- Hg4CdS5 (space group Imm2): GGA-PBEsol (remark: without LO-TO splitting) highest Γ-point phonon frequency 280 cm⁻¹
- MnPdLaGe2 (space group I-4m2), +2% biaxial strain in the (110) plane, other dimensions held: GGA-PBEsol (remark: without LO-TO splitting) highest Γ-point phonon frequency 220 cm⁻¹
- LaTiPt2Zn (space group I-4m2): HSE06 (remark: without LO-TO splitting) highest Γ-point phonon frequency 224 cm⁻¹
- HfTa3Nb2C6 (space group P3m1): GGA-PBEsol (remark: without LO-TO splitting) highest Γ-point phonon frequency 686 cm⁻¹
- CaC2-III (space group C2/m): vdW-DF3-opt1 (remark: without LO-TO splitting) highest Γ-point phonon frequency 1895 cm⁻¹; vs measured: CaC2 (I4/mmm): highest zone-centre phonon 1858 cm⁻¹ (Raman)
- GaInCdSe2Te2 (space group C2): GGA-PBEsol (remark: without LO-TO splitting) highest Γ-point phonon frequency 235 cm⁻¹
- RhMoZr2 (space group P4/mmm): SevenNet-l3i5 (machine-learned potential) (remark: without LO-TO splitting) highest Γ-point phonon frequency 205 cm⁻¹
- TiAs (space group P-6m2): MACE-MPA-0 (machine-learned potential) (remark: without LO-TO splitting) highest Γ-point phonon frequency 205 cm⁻¹
- Hg3Cd2Te5 (space group R3m): Stillinger-Weber (force field) (remark: without LO-TO splitting) highest Γ-point phonon frequency 198 cm⁻¹
- Zn2Be3SeTe4 (space group R3m), -1.5% uniaxial strain along [11-20]: GGA-PBEsol (remark: without LO-TO splitting) highest Γ-point phonon frequency 523 cm⁻¹
- PtNb2 (space group P4/nmm): PET-OMAD-S (machine-learned potential) (remark: without LO-TO splitting) highest Γ-point phonon frequency 214 cm⁻¹
- PtAg3 (space group Pm-3m), at 8 GPa: GGA-PBEsol (remark: without LO-TO splitting) highest Γ-point phonon frequency 211 cm⁻¹